First-principles data

BaPdP (P-6m2) / PET-OMat-S (machine-learned potential) / modulus of rigidity (Hill average): 23.14 GPa / E_VRH: 61.86 GPa / C11: 108.4 GPa / C12: 71.38 GPa / C13: 33.23 GPa / C33: 89.49 GPa
SrPb2SnO (P4/mmm), on the lattice of Ba2SrSnO / vdW-DF-cx / lowest q = 0 optical phonon frequency ν_opt (minus sign if imaginary): -136.0 cm-1
MgHgS2 (R-3m), -0.5% biaxial strain in the (0001) plane / DD-RSH-CAM / calculated energy gap: 2.93 eV
Na2ZnSiS4 (I-4) / DSH / calculated min. direct gap: 5.351 eV
BaMg2AsSb (P3m1) / LMBJ / calculated energy gap: 1.30 eV
Ta4Rh (I4/m) / MS0 / formation energy: -0.25 eV atom⁻¹
YGa (Cmcm) / DFT-PBEsol / formation energy: -0.70 eV atom⁻¹; vs experimental value: formation enthalpy = -140 kJ/mol (powder, high-temperature direct synthesis calorimetry)
BaMgPt2Si (I-4m2) / hybrid DFT (HSE06) / volume: 21.1 Å^3/atom
Ge6MoWCo4 (I4/mmm) / DFT-PBEsol / formation energy: 0.02 eV atom⁻¹
InGa3P2Bi2 (Pm) / PET-OMat-S (machine-learned potential) / modulus of rigidity (Hill average): 18.96 GPa / E_VRH: 49.68 GPa / polycrystalline Poisson's ratio ν (Hill average): 0.310 / longitudinal wave speed cL in a polycrystal: 3.395 km/s / S-wave velocity of the polycrystalline material: 1.782 km/s / elastic Debye temperature θD: 195.5 K
Ti2TaAl3 (Cmmm) / DFT (r2SCAN) (remark: without LO-TO splitting) / maximum zone-center phonon frequency (no LO-TO splitting): 326 cm-1
Ni2In2SnSb (P-4m2) / DFT-PBEsol / formation energy: -0.19 eV atom⁻¹